DFT results

r2SCANh run on Ti6Nb17MoO36 (P1) finished: computed energy gap = 0.99 eV
HSE06 run on Al4B6O15 (No. 146) finished: computed energy gap = 7.75 eV
HSE06 run on MgS2 (No. 205) finished: computed energy gap = 3.53 eV
HSE06 run on barium metaniobate (No. 55) finished: computed energy gap = 4.14 eV; vs expt.: BaNb2O6 (C2221): band gap 3.77 eV (powder, diffuse reflectance)
r2SCANh run on Mg9Si5 (No. 176) finished: computed energy gap = 0.37 eV
HSE06 run on V3OsIn12O28 (No. 44) finished: computed energy gap = 1.80 eV
HSE06 run on α-magnesium silver antimonide finished: computed energy gap = 0.32 eV; vs expt.: band gap 0.16 eV (estimate from experiment)
r²SCAN run on Hf4ScN6 (No. 12) finished: computed energy gap = 0.00 eV
r²SCAN run on KGe3As3 (Pbam) finished: computed energy gap = 1.33 eV
an optimally tuned hybrid with spin-orbit coupling run on In2ZnGeN4 (No. 121) finished: computed energy gap = 1.58 eV
HSE06+D3 run on GaCdAsS (No. 160) finished: computed energy gap = 1.60 eV
HSE06 run on TcLa16O16Se3S8 (No. 8) finished: computed energy gap = 1.95 eV
HSE06 run on SnZrO4 (No. 65) finished: computed energy gap = 3.94 eV
HSE06 run on SnPdPrH2 (No. 194) (remark: 4f levels left out) finished: computed energy gap = 0.00 eV
HSE06 run on FeGe8As7Te20 (No. 8) finished: computed energy gap = 0.53 eV
HSE06 run on IrLaO3 (No. 62) finished: computed energy gap = 2.30 eV
r2SCANh run on Zn15PbBa8O24 (No. 42) finished: computed energy gap = 2.42 eV
HSE06 run on Ga3AlSb4 (P-43m) finished: computed energy gap = 1.02 eV
r²SCAN run on Sc15IrW16N48 (P1) finished: computed energy gap = 1.17 eV
HSE06 run on Hf7Ca2O16 (No. 148) finished: computed energy gap = 5.98 eV
HSE06 run on SnAlAgSe4 (No. 82) finished: computed energy gap = 2.10 eV; vs expt.: SnAlAgSe4 (tetragonal): band gap 1.85 eV
an optimally tuned hybrid with spin-orbit coupling run on AgRb2PS4 (No. 2) finished: computed energy gap = 4.53 eV; vs expt.: band gap 2.6 eV (298 K, diffuse reflectance)
HSE06 run on Pb2SiSe4 (No. 14) finished: computed energy gap = 2.20 eV
r²SCAN run on Pd5Hf3 (No. 123) finished: computed energy gap = 0.00 eV
r²SCAN run on Be8RuGe3Si4P16 (No. 82) finished: computed energy gap = 0.74 eV
HSE06 run on Y6BaSi3B6O24F2 (No. 156) finished: computed energy gap = 7.10 eV
PBEsol run on In2RhLi (No. 225) finished: computed energy gap = 0.00 eV
HSE06 run on SrAu2GeSe4 (C2221) finished: computed energy gap = 1.06 eV
HSE06 run on AlTa4C3 MAX phase finished: computed energy gap = 0.00 eV; vs expt.: band gap 0 eV (β, metallic, no gap)
HSE06 run on sodium orthotitanate (No. 2) finished: computed energy gap = 4.98 eV
DD-RSH-CAM with spin-orbit coupling run on HfYF7 (No. 4) finished: computed energy gap = 13.56 eV
HSE06 run on Ge2SiAs3 (No. 12) finished: computed energy gap = 1.06 eV